| Compound | Symmetry | Functional | Remark | Result | measured |
|---|---|---|---|---|---|
| LiScGe | P63mc | DFT (r2SCAN) | - | bulk modulus 73 GPa | - |
| K2C2O4 | Pbam | r2SCAN+rVV10 | - | E$_f$ -1.7 eV atom⁻¹ | formation enthalpy = -1.745 eV/atom (powder, 298.15 K, solution calorimetry) |
| Ba2Al3Si | Pmm2 | DFT (r2SCAN) | - | net spin moment 0.0 μB per atom | - |
| MnFeVO$_4$ | Imma, no. 74 | r2SCAN+U | - | net spin moment 0.3 μB per atom | - |
| NbO$_2$Br | Pnma, no. 62 | r2SCAN+rVV10 | - | net spin moment 0.0 μB per atom | - |
| PtCuBe2 | Fm-3m | DFT (LDA) | - | net spin moment 0.0 μB per atom | - |
| Rb$_2$Cd(CO$_3$)$_2$ | R-3m, no. 166 | DFT (r2SCAN) | - | E$_f$ -1.7 eV atom⁻¹ | - |
| CsB$_3$Br$_3$ | Fm-3m, no. 225 | DFT-PBE | - | net spin moment 0.0 μB per atom | - |
| CuPtTe$_2$Cl | P3m1, no. 156 | r2SCAN+rVV10 | - | calculated smallest direct bandgap minus fundamental bandgap of an isolated layer 0.36 eV; ionisation energy of a free-standing layer 5.21 eV; vacuum-level shift from one side of a freestanding layer to the other 1.04 eV; calculated bulk-to-monolayer band-gap widening 0.06 eV; total magnetic moment per area of an isolated single layer 0 μB per nm² | - |
| Cs3CrF5 | P4/mbm | r2SCAN+U | the magnetic order is undecided | max. atomic moment 3.09 μ_B; saturation magnetization 0.24 T; ferromagnetic stabilization energy relative to the lowest competing magnetic order 0.0 meV per magnetic atom | - |
| Cs2Te | Fm-3m | optB86b-vdW | - | E$_f$ -1.1 eV atom⁻¹ | Cs2Te (Pnma): formation enthalpy = -363 kJ/mol (at 298.15 K, by solution calorimetry) |
| MnCrMoO$_6$ | C2/m, no. 12 | DFT (r2SCAN) | - | atomic volume 10 Å³/atom | - |